DFT results

InGaSe2 (P4/mmm, #123) by DFT (LDA) -> bulk modulus 68 GPa
Sn3SiC2 (P3m1) by DFT-r2SCAN (remark: doubtful) -> density of states within about 0.2 eV of the Fermi level 0.259 states/eV per atom
BiInN2 (P4/mmm, #123) by LAK -> density of states within about 0.2 eV of the Fermi level 0.157 states/eV per atom, mean Fermi velocity 6.933 10⁵ m/s
cubic perovskite PbSnO3 (Pm-3m, #221) by DFT-PBE (remark: doubtful) -> hole mass (harmonic mean over directions) 1.493 m_e
SnGeSeTe, 2D sheet, uniaxial strain of -1.6% in the sheet plane, transverse to the shortest primitive vector by rSCAN (remark: doubtful) -> electron affinity 3.2 eV
SrC2-I, -3% [110] uniaxial strain by DFT-PBE -> volume 19 Å³ per atom [measured: unstrained SrC2 (I4/mmm): volume 19.09 Å³/atom (diffraction)]
Zn2SSe (P-4m2, #115), ε_biax = +1.5% in the (110) plane by PBE+D3(BJ) -> calculated smallest direct gap 1.516 eV
10H-ZnS (P63mc, #186) by DFT-PBE -> calculated smallest direct gap 2.228 eV [measured: ZnS (sphalerite, F-43m): band gap 3.6 eV (at Γ)]
InGaN2 (Cm, #8), ε_biax = +2.4% in the (010) plane by GFN1-xTB (tight binding) -> volume 15 Å³ per atom
dhcp Al (P63/mmc), +3% biaxial strain in the (0001) plane, other dimensions held by DFT-r2SCAN -> lowest optical phonon at the zone centre (negative if imaginary) 90.49 cm⁻¹
CoFe (Cmm2, #35), ε_biax = +3% in the (010) plane by MACE-MPA-0 (machine-learned potential) -> energy relative to the unstrained cell 23.17 meV/atom, mean in-plane stress, positive in tension 9.916 GPa
rocksalt InN, +0.8% [001] uniaxial strain by DFT-PBEsol -> lowest optical phonon at the zone centre (negative if imaginary) 251.8 cm⁻¹
HfZrSe4 (P21/m, #11), -3% [100] uniaxial strain, lateral dimensions fixed by HSE06@PBE -> calculated smallest direct gap 1.575 eV
K4AlTaCl12 (R-3m, #166) by DFT-PBEsol -> hole mass (harmonic mean over directions) 2.058 m_e
CuVTiO4 (C2/m, #12) by PBE+U -> largest spin moment on one atom 1.880 μB
CdS (P63/mmc, #194), +2% [11-20] uniaxial strain, lateral dimensions fixed by HSE06@PBE -> calculated smallest direct gap 1.527 eV [measured: unstrained CdS (hexagonal, P63mc): band gap 2.42 eV]
Co4B3 (C2/c, #15) by DFT-PBEsol -> volume 8 Å³ per atom
In2PAs (P-4m2, #115), +1.5% [001] uniaxial strain by DFT-HSE06 -> calculated smallest direct gap 0.859 eV
BaCdF4 (R-3m) by DFT-PBEsol (remark: without LO-TO splitting) -> highest zone-center phonon frequency 335 cm⁻¹
MnCo3PbGa3 (R3) by PET-OMat-S (machine-learned potential) (remark: doubtful: it relaxed to a cell whose proportions differ from the given one's by over 8%) -> volume 15 Å³ per atom
NaH2N (I-4, #82), under an applied pressure of 2 GPa by DFT-r2SCAN -> volume 11 Å³ per atom [measured: NaH2N (Fddd) at ambient pressure: volume 11.79 Å³/atom (diffraction)]
rocksalt CaTe (Fm-3m, #225) by PET-OMat-S (machine-learned potential) -> volume 33 Å³ per atom [measured: volume 31.93 Å³/atom (diffraction)]
Cu2ScAlO4 (P-3m1, #164) by DFT-PBEsol -> density 4.842 g/cm³, mean distance to the nearest neighbour 1.878 Å, lattice constant a 3.028 Å, lattice constant c 11.36 Å, mean distance from the Sc site to its 6 nearest neighbours 2.063 Å
LiFeS2O8 (C2/m, #12) by HSEsol -> calculated band gap 3.0 eV
Cd5Se2Te3 (I-4m2, #119), under +2.4% shear between [110] and [001] by DFT-PBEsol -> energy relative to the unstrained cell 1.141 meV/atom, shear stress 0.482 GPa
tetragonal K2SnCl6 by DFT-PBEsol -> volume 27 Å³ per atom [measured: volume 27.61 Å³/atom (diffraction)]
Zr3GeO8 (P-43m, #215) by MACE-MPA-0 (machine-learned potential) -> bulk modulus 230 GPa
WV2ReS8 (P-6m2, #187), with the lattice vectors of WMo2ReS8 by vdW-DF-C09 -> calculated band gap 0.0 eV
WMoS3Se (P3m1), -3% biaxial strain in the (0001) plane by GW (G₀W₀@PBE) -> calculated band gap 1.3 eV
hafnon (HfSiO4) by revPBE -> calculated smallest direct gap 5.699 eV
HfNiGe (F-43m), on the lattice of HfNiSn by DFT-PBE -> largest spin moment on one atom 0.000 μB
β-Si3N4, ε_biax = +2.4% in the (0001) plane by GFN1-xTB (tight binding) -> energy relative to the unstrained cell 16.31 meV/atom, mean in-plane stress, positive in tension 9.348 GPa